Crystal, Space group, System, Method, Remark, Result, experiment
ilmenite-type MgGeO3, R-3, "S substituting for O, 4.17% S", HSE06 hybrid DFT, -, lattice constant a 4.991 angstrom; length of lattice vector c 13.97 angstrom; average distance from the dopant site to its 4 nearest neighbors 2.254 angstrom; volume change per atom 3.872 %, -
hexagonal InCu5, P-62m, "tin atom occupying an indium lattice site (Sn_In), 1 of 6 replaced", HSE06 hybrid DFT, -, DOS within ~0.4 eV of EF 0.246 states/eV per atom, -
orthorhombic CdK2CsF5(100) surface, Immm, 8.7 Å slab, DFT (PBEsol), -, electron affinity (EA) 1.56 eV, -
Cu2Sb-type AlMnGe, P4/nmm, "chromium atom occupying a manganese lattice site (Cr_Mn), 1 of 8 replaced", r2SCAN meta-GGA, -, lattice constant a 3.861 angstrom; length of lattice vector c 5.972 angstrom; average distance from the dopant site to its 12 nearest neighbors 2.643 angstrom; volume change per atom 0.057 %, -
cubic PdNa2H6(111) surface, Fm-3m, 12.5 Å slab, r2SCAN meta-GGA, -, electron affinity (EA) 2.48 eV, -
orthorhombic MoNbSi, Pnma, -, PET-MAD-S 1.6 (machine-learned potential), -, formation energy from the elements -0.57 eV/atom, -
orthorhombic ordered W0.5Mo0.5S2, Cmm2, "atomically thin sheet, 3-layer-thick film", HSE06+D3(BJ), -, theoretical minimum direct band gap 2.170 eV, "bulk W0.5Mo0.5S2 (alloy, P63/mmc): smallest direct gap = 1.92 eV (80 K, reflectance)"
Rb2CdZn2S4, C2/m, "neutral Zn vacancy, 36-atom cell", vdW-DF, doubtful, cell spin magnetic moment 0.500 Bohr magnetons; largest single-site spin moment (m_max) 0.191 Bohr magnetons, -
trigonal NaGeBiTe3(11-20) surface, P3m1, 10.8 Å slab, DFT (PBEsol), -, ionisation energy 4.59 eV, -
rhombohedral InPd2Sr, R-3m, -, SevenNet-0 (machine-learned potential), without LO-TO splitting, highest-frequency Γ mode without LO–TO splitting 157 1/cm, -
trigonal InZn2Sb2(11-20) surface, P-3m1, 6.5 Å slab, r2SCAN+SOC, -, work function Φ 4.73 eV, -
orthorhombic ordered Mg0.5Zn0.5O, Cmmm, "neutral vacancy on the oxygen sublattice (V_O) (site 3 of 4), 24-atom simulation cell", r2SCAN meta-GGA, -, average outward movement of the atoms coordinating the defect site -0.066 angstrom; largest displacement magnitude among host-lattice atoms 0.173 angstrom, -